Computed values

crystal, symmetry, functional, cell volume per atom [Å3/atom], measured
Pd2Si, P4/nmm, DFT-HSE06, 14.5, Pd2Si (P-62m): volume 13.94 Å³/atom (diffraction)